MACE-MPA-0+D3(BJ) (machine-learned potential) gives carbon dioxide phase III a compression modulus of 10 GPa. Measurements on CO2 (I, Pa-3) find a bulk modulus of 6.1 GPa.

r²SCAN predicts that full-Heusler MnCo2Al (biaxially strained by +1.6% in the (110) plane) has a N(E) within ~0.2 eV of EF of 0.563 states/eV per atom, a mean magnitude of the group velocity on the Fermi surface of 1.789 10⁵ m/s, a spin polarisation in the vicinity of the Fermi level of 33.08 % and a maximum site-projected spin moment of 2.816 μB.

LDA gives LaCo12B6 (R-3m) a N(E) within ~0.4 eV of EF of 0.931 states/eV per atom, a spin polarisation in the vicinity of the Fermi level of -16.24 % and a maximum site-projected spin moment of 0.686 μB. When it is measured, the ordered moment is 0.84 μB (for Co, 2 K, 18h site, conical structure, neutron diffraction).

r²SCAN gives Ca2Ni6Cu3Ag (Imm2) a N(E) within ~0.4 eV of EF of 0.936 states/eV per atom.

r²SCAN gives Fe2Co3Pt4 (C2/m) an enthalpy of formation of -0.23 eV/atom.

PBEsol gives TiW2TaC4 (P2/m) a N(E) within ~0.2 eV of EF of 0.347 states/eV per atom.

r²SCAN gives Cu2Ga2Sn (P-3m1) an enthalpy of formation of 0.08 eV/atom.

HSE03 gives MgY2S3 (P-3m1) a lowest zone-centre optic mode frequency (negative when imaginary) of 120.3 1/cm.

PET-OMat-S (machine-learned potential) predicts that Fe2CoAlC (P4/mmm) has a volume of 10.4 Å3/atom.

r²SCAN predicts that MgNiC2 (P4/nmm) has an enthalpy of formation of 0.13 eV/atom.

CHGNet 0.3.0 (machine-learned potential) predicts that FeCoF6 (R-3) (remark: without LO-TO splitting) has a maximum zone-center phonon frequency (no LO-TO splitting) of 428 1/cm.

HSE06 predicts that BaZrP2 (P4/nmm) (remark: doubtful: it includes the strain energy of another functional's geometry) has an enthalpy of formation of -1.27 eV/atom.

rVV10 predicts that C18H10Cl2O2S2 (P-1) (pressurized to 4 GPa) (remark: doubtful: the cell isn't fully relaxed) has a volume of 9.4 Å3/atom. As measured, C18H10Cl2O2S2 (P-1) at ambient pressure has a volume of 11.20 Å³/atom (130 K, diffraction).

r²SCAN gives Nb2AlN (P63/mmc) a calculated density of 6.754 g cm⁻³, an avg. NN distance rNN of 2.356 angstrom, an a-axis lattice constant of 2.986 angstrom, a lattice constant c of 14.45 angstrom and an average nearest-neighbor distance at the 3-coordinate Nb site of 2.196 angstrom.

LAK gives CdBe4S3Te2 (Imm2) (applied [001]–[100] shear of +1.12%) a hole conductivity effective mass (directional harmonic mean) of 0.453 m_e.

MACE-MPA-0 (machine-learned potential) gives WOs2Ni (P4/mmm) a lowest zone-centre optic mode frequency (negative when imaginary) of 100.1 1/cm.

MACE-MPA-0 (machine-learned potential) gives AgAu3Bi4O8 (R-3m) a compression modulus of 78 GPa.

r²SCAN gives PdTe (Fm-3m) a volume of 21.6 Å3/atom. Measurements on PdTe (P63/mmc) find a volume of 21.17 Å³/atom (diffraction).

PBEsol predicts that YPd5Al4 (P4/mmm) (+0.75% uniaxial deformation along [100]) (remark: doubtful: the k-mesh, or the interpolation on it, may be too coarse) has an E(ε) − E(0) of 0.334 meV atom⁻¹ and a uniaxial stress σ (positive in tension) of 0.798 GPa.

MACE-MPA-0 (machine-learned potential) predicts that MoCo5 (Cmmm) (remark: without LO-TO splitting) has a maximum zone-center phonon frequency (no LO-TO splitting) of 216 1/cm.

PBEsol gives LiAgAlGaS4 (I-4) an elastic tensor component C33 of 75.03 GPa, an elastic tensor component C44 of 30.87 GPa, a ν (Hill average) of 0.332, a polycrystalline longitudinal sound velocity of 5.013 km/s, an aggregate shear-wave velocity VS of 2.512 km/s and a Debye temperature from elastic constants of 307.8 K.

rSCAN gives PbSn4Se5 (C2/m) (remark: doubtful: it includes the strain energy of another functional's geometry) an enthalpy of formation of -0.47 eV/atom.

MACE-MPA-0 (machine-learned potential) predicts that B5NPAs3 (Imm2) has a lowest zone-centre optic mode frequency (negative when imaginary) of 117.7 1/cm.

LDA predicts that titanium oxyfluoride (P4/mmm) has an enthalpy of formation of -3.53 eV/atom.